| crystal | space group | system | observed | functional | remark | result |
|---|---|---|---|---|---|---|
| fcc lanthanum | Fm-3m | (331) slab | La (P63/mmc): work function 3.5 eV (photoelectric measurement) | GGA-PBE | - | work function φ 2.93 eV |
| AlGa<sub>2</sub>InAs<sub>4</sub> | Pmn2<sub>1</sub> | - | - | r²SCAN+rVV10 | - | cell volume per atom 23.8 Å3/atom |
| rutile-type tantalum dioxide | - | (210) slab | - | r²SCAN | - | γ<sub>surf</sub> 1.44 J/m^2 |
| KSb<sub>4</sub>F<sub>13</sub> | I-4 | - | - | HSE | - | calculated min. direct gap 6.34 eV |
| cesium magnesium chloride | P6<sub>3</sub>/mmc | - | - | r²SCAN+rVV10 | - | E<sub>ST</sub> (hole) 0.78 eV; hole polaron level above the VBM 2.45 eV |
| WOS<sub>2</sub> | P42<sub>1</sub>2 | - | - | r²SCAN+D4 | - | density 6.28 g cm⁻³; formation energy ΔE<sub>cp</sub> relative to the most competing phases 175 meV per atom |
| Cu with 0.072% B, 200 nm grains and Σ5(100) twist boundaries | - | - | - | GGA-PBE | - | host-metal activation energy in the covered boundary 1.47 eV; E<sub>seg</sub> -1.63 eV |
| beryllium-doped c-BN with a doping level of 10^19.2 cm⁻³, grown in 10^−3.5 bar of hydrogen at 1700 °C (anion share 1) and post-annealed at 575 °C | - | - | - | VASP (PBEsol) | hydrogen from H2 or its compound with the anion, whichever gives it the lower chemical potential | log10 of the free hole concentration p in cm⁻³ 18.57; acceptor ionisation energy 0.174 eV; dopant supersaturation -0.586 eV |